{"compound": "rock-salt CaSe", "space_group": "Fm-3m", "experimental value": "band gap = 3.85 eV", "method": "HSE06", "computed bandgap energy [eV]": 3.01}
{"compound": "calcite-type nickel carbonate", "experimental value": "volume = 8.98 Å³/atom (diffraction)", "method": "LAK", "V/N [Å³ per atom]": 9.2}
{"compound": "hexagonal Mn2Ti", "space_group": "P63/mmc", "experimental value": "volume = 13.38 Å³/atom (diffraction)", "method": "r²SCAN+D3", "V/N [Å³ per atom]": 13.8}
{"compound": "orthorhombic NaAsSe2", "space_group": "Pbca", "experimental value": "a = 5.83, b = 24.27, c = 11.82 Å (diffraction, on the paper's own axes)", "method": "revPBE", "unit-cell edge length a [Å]": 6.031, "lattice constant b [Å]": 26.074, "c [Å]": 12.484}
{"compound": "tetragonal YLF", "space_group": "I41/a", "experimental value": "a = 5.167, c = 10.733 Å (scheelite)", "method": "rev-vdW-DF2", "unit-cell edge length a [Å]": 5.185, "c [Å]": 10.765}
{"compound": "tetragonal tin(IV) fluoride", "space_group": "I4/mmm", "experimental value": "formation enthalpy = -1188 kJ/mol (298.15 K)", "method": "HSE06", "formation energy from the elements [eV atom⁻¹]": -2.48}
{"compound": "CsErZnSe3", "space_group": "Cmcm", "experimental value": "optical gap = 2.56 eV (for the face normal to the 10.9 Å axis, at an unstated temperature, by optical absorption, on a single crystal)", "method": "RPBE", "remark": "4f levels left out", "computed bandgap energy [eV]": 2.26}
{"compound": "B1 lithium bromide", "experimental value": "shear modulus = 15.06 GPa (rock salt, 295 K, Hill average of single-crystal elastic constants, ultrasonic pulse), Young's modulus = 37.67 GPa (NaCl structure, polycrystal, 298 K, Voigt-Reuss-Hill average of single-crystal constants, from single-crystal elastic constants), Poisson's ratio = 0.253 (rock salt, 295 K, Hill average of single-crystal elastic constants, ultrasonic pulse), C11 = 39.4 GPa (rocksalt), C12 = 18.9 GPa (300 K)", "method": "r²SCAN+D3", "G_iso [GPa]": 20.8, "tensile modulus (isotropic) [GPa]": 50.7, "polycrystalline Poisson's ratio ν": 0.220, "single-crystal elastic constant C11 [GPa]": 54.7, "single-crystal elastic constant C12 [GPa]": 17.9, "single-crystal elastic constant C13 [GPa]": 17.9}
{"compound": "c-Zr3N4", "space_group": "I-43d", "experimental value": "a = 6.74 Å (powder)", "method": "vdW-DF3-opt2", "unit-cell edge length a [Å]": 6.740}
{"compound": "1T-vanadium(II) chloride", "method": "BEEF-vdW", "remark": "in its own antiferromagnetic order", "net magnetic moment μ [μ_B/atom]": 0.00}
{"compound": "orthorhombic Sn2BaS5", "space_group": "Pccn", "system": "r2SCAN+rVV10 optimized structure", "experimental value": "Sn2BaS5 (orthorhombic): band gap = 2.35 eV (single crystal, approximate value)", "method": "r²SCANh", "computed bandgap energy [eV]": 2.55}
{"compound": "cubic GaMnNi2", "space_group": "Fm-3m", "method": "vdW-DF3-opt2", "V/N [Å³ per atom]": 11.9}
{"compound": "orthorhombic tantalum nickel sulfide", "space_group": "Cmcm", "experimental value": "optical gap = 0.27 eV (for direct transitions, at an unstated temperature, by infrared spectroscopy, on a single crystal)", "method": "HSE06, corrected for spin-orbit coupling", "computed bandgap energy [eV]": 0.56}
{"compound": "orthorhombic SiP", "space_group": "Cmc21", "experimental value": "band gap = 1.71 eV", "method": "vdW-DF2", "computed minimum direct band gap [eV]": 1.56}
{"compound": "delta-TiH2", "space_group": "Fm-3m", "experimental value": "formation enthalpy = -0.4987 eV/atom (powder, experimental value quoted from a compilation)", "method": "SCAN", "formation energy from the elements [eV atom⁻¹]": -0.56}
{"compound": "delta-yttrium dihydride", "space_group": "Fm-3m", "experimental value": "formation enthalpy = -225 kJ/mol", "method": "LAK", "formation energy from the elements [eV atom⁻¹]": -0.77}
{"compound": "Magnéli phase tetravanadium heptoxide", "method": "PBEsol", "site-resolved spin magnetic moment of V [μ_B]": 1.21}
{"compound": "chalcopyrite zinc silicon phosphide", "method": "PBE", "G_iso [GPa]": 53.9, "tensile modulus (isotropic) [GPa]": 133, "polycrystalline Poisson's ratio ν": 0.237, "single-crystal elastic constant C11 [GPa]": 135, "single-crystal elastic constant C12 [GPa]": 56.3, "single-crystal elastic constant C13 [GPa]": 61.1}
{"compound": "monoclinic CeNaP2Se6", "space_group": "P21/c", "method": "MS2", "site-resolved spin magnetic moment of Ce [μ_B]": 1.00}
{"compound": "orthorhombic gadolinium orthoferrite", "system": "structure relaxed with r2SCAN+D4", "method": "HSE06", "remark": "on the structure from r²SCAN+D4", "ε_inf": 5.11}
{"compound": "monoclinic strontium gallate", "space_group": "P21/c", "method": "r²SCANh", "remark": "of the electrons alone, at long wavelengths", "index of refraction": 1.75, "birefringence Δn": 0.0365}
{"compound": "Cu2Mg Laves phase", "experimental value": "formation enthalpy = -35 kJ/mol, or -0.121 eV/atom (C15)", "method": "revPBE", "formation energy from the elements [eV atom⁻¹]": -0.14}
{"compound": "Ce2O3", "space_group": "P-3m1", "experimental value": "band gap = 2.4 eV (optical measurement)", "method": "r²SCAN+D4", "computed bandgap energy [eV]": 0.50}
{"compound": "hexagonal Cs2W3O12Te", "space_group": "P63", "method": "revPBE+D3", "G_iso [GPa]": 28.0, "tensile modulus (isotropic) [GPa]": 70.5, "polycrystalline Poisson's ratio ν": 0.261, "single-crystal elastic constant C11 [GPa]": 139, "single-crystal elastic constant C12 [GPa]": 54.9, "single-crystal elastic constant C13 [GPa]": 25.4}